Computed values

According to DFT-HSE06, monoclinic WS$_{4}$ (No. 5) has a calculated band gap of 1.88 eV.
According to an optimally tuned hybrid with spin-orbit coupling, matlockite (PbClF) has a calculated band gap of 5.11 eV. In experiments on it, the optical gap is 4.59 eV (single crystal, transmission edge).
At the G0W0 with spin-orbit coupling level, monoclinic Cd$_{2}$At$_{2}$IO$_{9}$(IO$_{3}$) (No. 4) shows a calculated band gap of 4.03 eV.
At the DD-r²SCANH level, orthorhombic NaPH$_{2}$S$_{4}$ (No. 43) shows a calculated band gap of 4.52 eV.
According to DFT-HSE06, cubic RhAsSe (No. 198) has a calculated band gap of 1.54 eV.
According to r²SCAN+rVV10, tetragonal Pa$_{2}$Sb$_{3}$Te (No. 99) has a calculated band gap of 0.00 eV.
At the DFT-HSE06 level, orthorhombic CsRbPtP$_{2}$ (No. 63) shows a calculated band gap of 1.54 eV.
At the DFT-HSE06 level, tetragonal Na$_{2}$Li$_{7}$As$_{3}$ (No. 123) shows a calculated band gap of 1.51 eV.
According to r²SCAN+rVV10, hexagonal NaMgN (No. 187) has a calculated band gap of 0.16 eV.
At the DFT-HSE06 level, TlSb(PO4)2 (P-3) shows a calculated band gap of 4.39 eV.
According to DFT-HSE06, tetragonal Sr$_{4}$CaAu$_{2}$O$_{8}$ (No. 139) has a calculated band gap of 2.93 eV.
According to DFT-HSE06, monoclinic Cr$_{2}$GeSe$_{4}$ (No. 12) has a calculated band gap of 0.46 eV.
At the DFT-r2SCAN level, monoclinic Tl$_{2}$TeO$_{4}$ (No. 15) shows a calculated band gap of 2.32 eV.
According to DFT-PBEsol, hexagonal NbFeB (No. 189) has a calculated band gap of 0.00 eV.
According to DD-RSH-CAM with spin-orbit coupling, tetragonal Ag$_{2}$SiP$_{2}$ (No. 122) has a calculated band gap of 0.62 eV.
According to DFT-PBEsol, cubic OsBe$_{2}$ (No. 227) has a calculated band gap of 0.00 eV. When OsBe2 (P63/mmc) is measured, the band gap is 0 eV (a metal, no gap).
According to DFT-HSE06, tetragonal Rb$_{5}$Lu$_{3}$F$_{14}$ (No. 128) has a calculated band gap of 8.22 eV.
At the r²SCAN+rVV10 level, orthorhombic K$_{2}$Cu$_{2}$PTe (No. 59) shows a calculated band gap of 0.00 eV.
At the DFT-HSE06 level, cubic CsF$_{3}$ (No. 205) shows a calculated band gap of 4.54 eV.
According to DFT-HSE06, Be2GeF6 (C2) has a calculated band gap of 6.38 eV.
At the DFT-r2SCAN level, tetragonal HfSiSe (No. 129) shows a calculated band gap of 0.00 eV.
At the DFT-HSE06 level, monoclinic LaPaN$_{2}$Se (No. 8) shows a calculated band gap of 2.52 eV.
At the DFT-r2SCAN level, monoclinic Y$_{4}$Ni$_{2}$Zn$_{3}$ (No. 10) shows a calculated band gap of 0.00 eV.
At the HSE06+D3 level, monoclinic AgPb$_{2}$Br$_{5}$ (No. 15) shows a calculated band gap of 3.03 eV.
According to DD-r²SCANH, rhombohedral NaMgF$_{3}$ (No. 161) has a calculated band gap of 13.54 eV.
According to r²SCAN+rVV10, orthorhombic TlZnCrO$_{4}$(OH) (No. 62) has a calculated band gap of 1.83 eV.
According to DFT-HSE06, Pb4Te3S (Pm-3m) has a calculated band gap of 0.34 eV.
According to DFT-HSE06, monoclinic SmNbO$_{4}$ (No. 13) (remark: 4f levels left out) has a calculated band gap of 4.95 eV. Experimentally, SmNbO4 (monoclinic fergusonite, C2/c) has a band gap of 4.95 eV (powder, UV-vis diffuse reflectance).
At the DFT-HSE06 level, LiHF2 (R-3m) shows a calculated band gap of 10.41 eV.
At the DFT-r2SCAN level, hexagonal Mg$_{2}$Ir$_{3}$As (No. 194) shows a calculated band gap of 0.00 eV.
According to GW (G₀W₀@r²SCAN), NaBaP (P-62m) has a calculated band gap of 1.82 eV.
At the DD-r²SCANH with spin-orbit coupling level, triclinic Mg$_{5}$CdTe$_{2}$O$_{12}$ (No. 1) shows a calculated band gap of 6.07 eV.